Calculated properties

## GaS (P6_3/mmc, no. 194), initialized in the NiAs-type phase
r²SCAN+D3(BJ) results
remark: doubtful: it includes the strain energy of another functional's geometry
total energy with respect to the P63mc structure: 333.2 meV per atom

## HfTa3C4 (Pm-3m)
DFT (PBEsol) results
remark: without LO-TO splitting
ω_max(Γ): 666 1/cm

## AlGaTi2 (Cmmm, no. 65), (100) in-plane biaxial strain of +1.5%
DFT (PBEsol) results
average volume per atom: 15.8 Å3/atom

## Bi7Sb (R3m), -1% uniaxial strain along [0001]
MACE-MPA-0 (machine-learned potential) results
average volume per atom: 36.4 Å3/atom

## Hg6SeS2Te3 (P31m)
PET-OMat-S (machine-learned potential) results
average volume per atom: 32.5 Å3/atom

## GeTa2C2Sn (P3m1, no. 156), (0001) in-plane biaxial strain of +0.5%
DFT-LDA results
unit-cell parameter a: 3.375 Å
cell parameter along the c axis: 10.02 Å
ρ: 9.700 g cm⁻³
avg. NN distance rNN: 2.156 Å
shortest C nearest-neighbour distance: 2.023 Å
maximum first-shell bond length around carbon: 2.122 Å

## ZnLiPS4 (I-4, no. 82), (001) in-plane biaxial strain of -3%
DFT-LDA results
theoretical VBM–CBM gap: 2.51 eV
expt.: unstrained ZnLiPS4 (I-4): band gap 3.38 eV (powder, optical gap)

## Cd3ZnTe2Se2 (Cmm2), +1% biaxial strain in the (010) plane, other dimensions held
PET-OMat-S (machine-learned potential) results
energy difference ΔE with respect to the unstrained lattice: 1.795 meV per atom
average of the two in-plane principal stresses (tension taken as positive): 0.893 GPa

## Na2TaNbO6 (R3), +1% uniaxial strain along [0001], other dimensions held
PET-OMAD-S (machine-learned potential) results
energy difference ΔE with respect to the unstrained lattice: 0.777 meV per atom
applied uniaxial stress (σ > 0 for tension): 2.036 GPa

## TiHfPb2O6 (P4/mmm, no. 123)
DFT (PBEsol) results
remark: doubtful
conduction-band effective mass: 0.73 m₀

## Janus SnSSe (P3m1, no. 156)
PET-OMAD-S+D3(BJ) (machine-learned potential) results
ΔHf: -0.47 eV/atom

## hcp Cu (P6_3/mmc, no. 194), P-3m1 starting geometry
r²SCAN+D3(BJ) results
remark: doubtful: it includes the strain energy of another functional's geometry
energy with respect to the hexagonal close-packed structure: 0.050 meV per atom

## GeS, isolated sheet, in-plane εxx = εyy = +1.5%
DFT (PBE) results
remark: without LO-TO splitting
ω_max(Γ): 338 1/cm

## TlYO3 (R32, no. 155)
MACE-MPA-0 (machine-learned potential) results
ΔHf: -2.21 eV/atom

## ZrHf2CN2 (I4/mmm, no. 139)
PET-OMat-S (machine-learned potential) results
softest optical mode frequency at q = 0 (negative if unstable): 122.7 1/cm

## Pd2YB2C (I4/mmm, no. 139)
DFT (PBEsol) results
ρ: 7.489 g cm⁻³
avg. NN distance rNN: 1.916 Å
unit-cell parameter a: 3.728 Å
cell parameter along the c axis: 10.70 Å
average Pd-site bond length (4 nearest neighbors): 2.217 Å
expt.: a = 3.71 Å

## rock-salt ZnTe (Fm-3m, no. 225)
PET-OMat-S (machine-learned potential) results
ΔHf: -0.18 eV/atom
expt.: ZnTe (F-43m): formation enthalpy -119.2 kJ/mol (experimental value from handbooks)

## InTi6Sb (P-6m2, no. 187), external pressure of 7.5 GPa
SCAN results
average DOS within approximately ±0.2 eV of the Fermi level: 0.962 states/eV per atom

## TiZrPb2S6 (Amm2, no. 38)
rSCAN results
hole conductivity effective mass (directional harmonic mean): 0.620 m₀

## cubic CrN
AM05 results
remark: not the ground state; doubtful
GH: 110.3 GPa
polycrystalline Young's modulus (Hill): 289.9 GPa
C11: 525.3 GPa
C12: 127.5 GPa
C44: 72.66 GPa
VRH Poisson's ratio: 0.314
expt.: Young's modulus 400 GPa (B1-NaCl); CrN (Fm-3m): C11 540 GPa (film, X-ray diffraction strain analysis of a polycrystalline coating), Poisson's ratio 0.22 (film)

## ScGeSbTe4 (Cccm, no. 66)
revPBE results
average volume per atom: 32.3 Å3/atom

## GaLu4LiS8 (F-43m, no. 216)
PET-OMat-S (machine-learned potential) results
ΔHf: -1.73 eV/atom

## Rb2PdI6 (Fm-3m)
DFT (PBE) results
theoretical VBM–CBM gap: 0.00 eV

## RbAgS (P4/nmm)
GW (G0W0 from PBE) results
theoretical lowest direct band-gap energy E_dir: 1.482 eV